formula & symmetry & system & method & remark & result & measured \\
\hline
Pd3PtAs8 & R-3 & interstitial H & r²SCAN+rVV10 & - & E$_{bind}$ (single H interstitial) -1.00 eV; change in cell volume induced by one extra hydrogen atom 8.4 Å^3; change in total magnetic moment of the cell on adding one H atom 0.00 μ_B & - \\
orthorhombic Ga$_3$IO$_8$ & Cmmm & - & optB86b-vdW & - & calculated band gap 0.4 eV & - \\
tetragonal YNb$_2$Pd$_9$ & I4/mmm & - & r2SCAN meta-GGA & - & formation energy from the elements -0.6 eV/atom & - \\
monoclinic Cs$_2$GeTe$_3$ & C2/m & - & r²SCAN+rVV10 & - & shear modulus μ 4 GPa; E 11 GPa & - \\
hexagonal yttrium indium oxide (YInO$_3$) & P6$_3$cm & - & r2SCAN meta-GGA & - & B$_0$ 158 GPa & - \\
orthorhombic TiSi$_2$P$_2$SeS & Pnma & - & r2SCAN meta-GGA & - & volume 22 Å³/atom & - \\
cubic ordered Sn$_{0.125}$Ge$_{0.875}$ & P-43m & - & the study of doping limits (r²SCAN+rVV10, against HSE06's band edges) & - & depth of the n-type pinning level below the bottom of the conduction band -0.75 eV & - \\
tetragonal Li$_2$CdGeO$_4$ & I-42m & - & r2SCAN meta-GGA & - & volume 11 Å³/atom & Li2CdGeO4 (Pmn21): volume = 11.65 Å³/atom (diffraction) \\
Ba2Sb & I4/mmm & - & r²SCAN+rVV10 & - & calculated density 5.15 g/cc; decomposition energy ΔE$_d$ (compound minus competing phases) 22 meV per atom; cohesive energy 3.52 eV/atom; density of states at the Fermi level 0.45 per eV per atom & density = 5.23 g/cm³ (La2Sb type, X-ray diffraction) \\
cubic La$_3$CTe & Pm-3m & - & r²SCAN+rVV10 & - & formation energy from the elements -0.7 eV/atom & - \\
LiVO3·H2O & P1 & - & HSE06 hybrid DFT & - & calculated E$_g$ (direct) 4.15 eV & - \\
Cd4SeS3 & Pmn21 & - & r2SCAN meta-GGA & - & formation energy from the elements -0.8 eV/atom & - \\
aluminum phosphate-31 & - & - & r2SCAN meta-GGA & - & calculated density 1.91 g/cc; decomposition energy ΔE$_d$ (compound minus competing phases) 16 meV per atom; cohesive energy 5.90 eV/atom & AlPO4 (P3121): density = 2.57 g/cm³ (printed as specific gravity) \\
cubic Cs$_2$AgLuCl$_6$ & Fm-3m & - & a fit to the RPA's screening (on r²SCAN's bands) & - & inverse screening length 1.28 Å⁻¹ & - \\
monoclinic Ba$_3$(O$_2$)$_4$ & P2$_1$/m & - & r2SCAN meta-GGA & the magnetic order is undecided & maximum on-site magnetic moment 0.34 μ_B; saturation magnetisation μ_0M_s 0.12 T; energy advantage of parallel spin alignment over the best alternative arrangement 0.0 meV per magnetic atom & - \\
(110) orthorhombic Mg$_9$Be surface & Pmmn & - & r2SCAN meta-GGA & - & surface formation energy 0.7 J/m2 & - \\
(001) monoclinic La$_3$Ti$_{20}$N$_{30}$ surface & P2/m & - & r2SCAN meta-GGA & - & surface formation energy 1.2 J/m2 & - \\
monoclinic ordered MgBe$_3$Te$_{1.5}$Se$_{2.5}$ & Pm & - & r²SCAN+rVV10 & - & calculated density 4.31 g/cc; cohesive energy 3.84 eV/atom & - \\
(0001) hexagonal La$_2$Si surface & P-62m & - & r2SCAN meta-GGA & - & surface formation energy 0.8 J/m2 & - \\
rhombohedral W$_2$Mo$_2$C$_3$O$_2$ & R-3m & - & r2SCAN meta-GGA & - & calculated density 10.63 g/cc; decomposition energy ΔE$_d$ (compound minus competing phases) 35 meV per atom; cohesive energy 6.97 eV/atom; density of states at the Fermi level 0.12 per eV per atom & - \\
V2SiO5 & Fddd & - & r²SCAN+U & - & shear modulus μ 73 GPa; E 195 GPa & - \\
tetragonal Sr$_2$MnTiO$_6$ & P4/mbm & - & r2SCAN meta-GGA & - & net magnetization 0.0 μ_B/atom & - \\
monoclinic RbY$_4$TaO$_9$ & P2$_1$/m & - & HSE06 hybrid DFT & - & calculated E$_g$ (direct) 5.23 eV & - \\
chalcopyrite lithium aluminum telluride & - & - & evGW0 from r²SCAN & - & lowest direct quasiparticle bandgap at the evGW₀ level 3.87 eV & - \\